## GaTe, sheet
LDA results
theoretical smallest direct gap: 1.532 eV

## tetragonal I$_6$PbSnTl$_2$ in P4/mmm, on the lattice of Cs2SnPbI6
GW (G0W0 from PBE) results
theoretical smallest direct gap: 1.003 eV

## monoclinic Ge$_2$Si in C2/m, at 4 GPa
HSE06@PBE results
theoretical smallest direct gap: 1.639 eV

## KLaSn2O6 in P4/mmm, at 10 GPa
PW91 results
theoretical smallest direct gap: 2.456 eV

## cubic strontium titanate
PBE0 results
theoretical smallest direct gap: 4.362 eV
experiment: smallest direct gap 3.75 eV (perovskite, ellipsometry)

## trigonal AlAsIn$_2$P$_2$ in P3m1
PBEsol results
theoretical smallest direct gap: 0.630 eV

## tetragonal BaLi$_2$Se$_2$ in I4/mmm
PBEsol results
theoretical smallest direct gap: 1.602 eV

## trigonal Cd$_3$MgS$_2$Se$_2$ in P3m1
SCAN results
theoretical smallest direct gap: 1.427 eV